Computed values

With PBE, we obtain for Ba2DyBiO6 in Fm-3m, no. 225 a V/N of 16.4 A^3/atom. When it is measured, the volume is 15.81 Å³/atom (diffraction).

With r2SCAN, we obtain for Cs3MoO3 in P-1 a ΔEf of -1.65 eV atom⁻¹.

Calculations on cubic ZnIn2S4 in Fd-3m with HSE06 yield a theoretical VBM–CBM gap of 2.44 eV. In the lab, it shows a band gap of 2.4 eV (spinel, 80 K, photoluminescence and resonant Raman).

Calculations on Sc5RhGe3 in P63/mcm, no. 193 with PBE yield a magnetization M of 0.00 μ_B/atom.

Calculations on Mg2Mo3F15 in P2/m, no. 10 with PET-OMat, harmonic (on a structure that the potential relaxed and DFT didn't) yield a wavenumber of the lowest-lying q = 0 optical phonon computed with an ML potential (negative for an unstable mode) of 48 1/cm, a highest Γ-point phonon frequency without LO-TO splitting (machine-learning potential) of 621 1/cm, a MLIP-predicted frequency of the softest cell-doubling mode (negative for an unstable mode) of -92 1/cm, a wavenumber of the largest imaginary mode from a machine-learned force field (written as negative, 0 if absent) of -92 1/cm and a maximum phonon frequency (machine-learning potential) of 700 1/cm.

Calculations on Cu3ZrF13 in Cm, no. 8 with r2SCAN yield a theoretical VBM–CBM gap of 1.13 eV.

Calculations on TiVF6 in Fm-3m, no. 225 with r2SCAN+U yield a density of 2.95 g/cm^3.

Calculations on Rb3Mn2Pd2F12 in Cm, no. 8 with r2SCAN+U yield a max. atomic moment of 4.10 Bohr magnetons, a μ_0M_s of 0.36 T and an energy advantage of parallel spin alignment over the best alternative arrangement of -32 meV per magnetic atom.

With r2SCAN+D3, we obtain for ordered Zr0.5Ti0.5Br2 in Pmn21, no. 31 a magnetization M of 0.00 μ_B/atom.

Calculations on CoAlSb2Se6 in Pmc21, no. 26 with HSE06 yield a theoretical VBM–CBM gap of 1.17 eV.

Calculations on half-Heusler TiRhSb in F-43m with r2SCAN yield a density of 7.96 g/cm^3, an E_hull (compound itself excluded from the hull) of -278 meV per atom and an E_coh of 5.16 eV atom⁻¹.

Calculations on iron(III) selenide (Fe2Se3) in C2/m, no. 12 with r2SCAN yield a V/N of 26.0 A^3/atom.